Formation energy, by material and method

Cs2MoCl6 (Fm-3m): calculated: r²SCAN+U+rVV10 -1.756 eV/atom | lab: -1512 kJ/mol, or -1.741 eV/atom (formation enthalpy, single crystal, 298 K)
EuCl3·6H2O (P2/c): calculated: r²SCAN+rVV10 -1.335 eV/atom | lab: -2785 kJ/mol for EuCl3(H2O)6, or -1.312 eV/atom (formation enthalpy, 298 K); -2789 kJ/mol for EuH12Cl3O6, or -1.314 eV per atom (formation enthalpy, at 298 K)
macedonite (PbTiO3): calculated: HSE06 -2.376 eV/atom; LDA -2.588 eV/atom; PBEsol -2.405 eV/atom; PBE -2.316 eV/atom; PBE0 -2.401 eV/atom | lab: -1195 kJ/mol, or -2.4765 eV/atom (formation enthalpy, 298 K); -286.5 kcal/mol, or -2.485 eV/atom (formation enthalpy, distorted CaTiO3 type, 298 K); -1194 kJ/mol, or -2.476 eV/atom (formation enthalpy, 298 K, Kubaschewski's thermochemical tables); -1191 kJ/mol, or -2.468 eV/atom (formation enthalpy, single crystal, 298 K, Knudsen effusion mass spectrometry with DSC heat capacities)
MgAg (Pm-3m): calculated: MACE-MPA-0 (machine-learned potential) -0.251 eV/atom; revPBE -0.26 eV/atom; LDA -0.273 eV/atom | lab: -36.9 kJ/mol, or -0.191 eV per atom (formation enthalpy, at 273 K, by solution calorimetry)
rock-salt EuTe: calculated: PBEsol -1.704 eV/atom; LDA -1.73 eV/atom; HSE06 -1.934 eV/atom; PBE -1.693 eV/atom; r²SCAN -1.968 eV/atom | lab: -389.9 kJ/mol, or -2.021 eV/atom (formation enthalpy)
UO2(O2)·4H2O (C2/c): calculated: r²SCAN+rVV10 -1.505 eV/atom; r²SCAN -1.483 eV/atom | lab: -2384.7 kJ/mol for UO4(H2O)4, or -1.4539 eV/atom (formation enthalpy, 298.15 K, precipitation calorimetry); -2394.8 kJ/mol for UO4(H2O)4, or -1.46 eV/atom (formation enthalpy, single crystal, 298.15 K); -2344 kJ/mol for UH8O8, or -1.429 eV per atom (formation enthalpy, at 25 °C, by oxide melt solution calorimetry)
A15 V3Ge: calculated: r²SCAN -0.384 eV/atom; PBE -0.334 eV/atom; HSE06 -0.445 eV/atom; PET-OMat (a learned potential that was trained on PBE), at its own relaxed structure and not DFT's -0.331 eV/atom; revPBE+D3 -0.414 eV/atom | lab: -141.2 kJ/mol, or -0.3659 eV/atom (formation enthalpy, cubic, 298 K)
B33 HfNi: calculated: r²SCAN -0.5 eV/atom; SevenNet-0 (machine-learned potential) -0.527 eV/atom; PBE -0.518 eV/atom; PBEsol -0.528 eV/atom; r²SCAN+rVV10 -0.501 eV/atom | lab: -96.6 kJ/mol, or -0.5006 eV/atom (formation enthalpy, 298 K, direct synthesis calorimetry)
As4Se4 (P21/c): calculated: r²SCAN -0.12 eV/atom; HSE06+D3 -0.084 eV/atom; r²SCAN+D4 -0.111 eV/atom; r²SCAN+rVV10 -0.108 eV/atom | lab: -154 kJ/mol, or -0.2 eV/atom (formation enthalpy, monoclinic, 298.15 K)
TlClO4 (Pnma): calculated: r²SCAN -0.329 eV/atom | lab: -138 kJ/mol, or -0.238 eV/atom (formation enthalpy, orthorhombic, 298 K)
Bi4Te5 (P-3m1): calculated: HSE06+D3 -0.24 eV/atom; r²SCAN+rVV10 -0.251 eV/atom | lab: -149.2 kJ/mol, or -0.1718 eV/atom (formation enthalpy, powder, 298 K, EMF of concentration cells)
rock-salt AgBr (Fm-3m): calculated: r²SCAN0 -0.604 eV/atom; HSE06 -0.487 eV/atom; r²SCAN -0.456 eV/atom; RPBE -0.318 eV/atom; PBEsol -0.383 eV/atom | lab: -100.4 kJ/mol, or -0.5203 eV/atom (formation enthalpy, 298.15 K); -99.5 kJ/mol, or -0.516 eV/atom (formation enthalpy, cubic, 293 K); -23.78 kcal/mol, or -0.5156 eV/atom (formation enthalpy, 298.15 K)
beta-Li2TiO3: calculated: HSE06 -2.755 eV/atom; PBE -2.667 eV/atom; r²SCAN -2.871 eV/atom; r²SCANh -2.898 eV/atom; SevenNet-l3i5 (machine-learned potential) -2.641 eV/atom | lab: -1671 kJ/mol, or -2.886 eV/atom (formation enthalpy, 298.15 K, National Bureau of Standards selected value); -1670 kJ/mol, or -2.885 eV/atom (formation enthalpy)
CeAl (Cmcm): calculated: r²SCAN -0.397 eV/atom | lab: -92 kJ/mol, or -0.477 eV per atom (formation enthalpy, give or take 0.031, at 300 K, by direct isoperibol calorimetry); -92.01 kJ/mol, or -0.4768 eV/atom (formation enthalpy, powder, 300 K, direct isoperibol calorimetry)
rock-salt LaS: calculated: HSE06 -2.355 eV/atom; PBEsol -2.244 eV/atom; LDA -2.293 eV/atom; PBE -2.169 eV/atom; r²SCAN -2.435 eV/atom | lab: -455 kJ/mol, or -2.36 eV/atom (formation enthalpy, 298 K, thermochemical tables); -456 kJ/mol, or -2.363 eV/atom (formation enthalpy, 298 K); -464.42 kJ/mol, or -2.4067 eV/atom (formation enthalpy, 298 K)
CsCl-type HoRh: calculated: PBE0 -1.123 eV/atom; PBEsol -0.871 eV/atom; r²SCAN -0.982 eV/atom; HSE06 -1.083 eV/atom; MACE-MPA-0 (a learned potential that was trained on PBE), at its own relaxed structure and not DFT's -0.916 eV/atom | lab: -174 kJ/mol, or -0.904 eV/atom (formation enthalpy, 298 K, high temperature calorimetry)